Computed values

formula  space group  system  method  result  expt.
BaCa6Mg6  Immm  -  r2SCAN with the coupling to phonons  Sommerfeld coefficient γ (r2SCAN, SOC-corrected where applicable) 39.50 mJ/(mol K²)  -
scandium nickel silicide (ScNiSi)  Pnma, No. 62  temperature: 300  self-consistent phonons (a learned potential corrected by r2SCAN, on DFT's structure as the potential relaxed it when warm)  minimum static SCPH frequency in the supercell at 300 K with a machine-learned potential corrected to r2SCAN 79 1/cm; lowest static phonon frequency among unit-cell-doubling modes at 300 K from SCPH using an r²SCAN-corrected interatomic potential 79 1/cm; static frequency of the lowest Γ-point optical phonon at 300 K from SCPH with an r2SCAN-corrected potential 98 1/cm; SCPH anharmonicity parameter σ at T = 300 K with quantum nuclear motion, using an interatomic potential corrected to the r2SCAN level 0.19; SCPH atomic volume at 300 K using an r2SCAN-corrected potential 14.88 Å³/atom; vibrational free energy at 300 K from SCPH with an r2SCAN-corrected potential 6.4 meV/atom  volume = 14.81 Å³/atom (diffraction)
platinum zinc boride (Pt3ZnB)  R-3m, No. 166  -  phonons alone in r2SCAN, at 300 K  electron λ_mfp (300 K, r2SCAN) 7.9 nm  -
ZnAlON  Pca21, No. 29  -  r2SCANh  calculated direct gap E_g^dir 3.53 eV; density 4.64 g cm⁻³; energy above the lowest-energy combination of other phases 7 meV/atom  -
bismuth scandium oxide (Bi12ScO20)  I23, No. 197  -  DFT (r2SCAN)  ΔR between polarizations at 633 nm 0 points; average interband ε_2 from 800 to 2500 nm 0.8; mean absorption cross section per unit volume of a small sphere in water at wavelengths from 700 to 1350 nm 1.36 μm² per μm³; mean absorption cross section per unit volume of a small sphere in water at wavelengths from 400 to 700 nm 0.7 μm² per μm³  -
SmPdIn intermetallic  P-62m, No. 189  -  phonons alone in r2SCAN, at 300 K  electron λ_mfp (300 K, r2SCAN, any SOC correction applied) 3.7 nm; intrinsic (phonon-limited) resistivity ρ_e-ph at T = 300 K (r²SCAN plus SOC correction, if any) 68.70 uOhm cm  -
calcium zirconium oxide (Ca3Zr2O7)  Cmcm, No. 63  -  r2SCAN+rVV10  ΔE_f -3.53 eV atom⁻¹  -
SrPd2Si2  I4/mmm  -  DFT (r2SCAN)  cell volume per atom 18.6 Å³/atom  -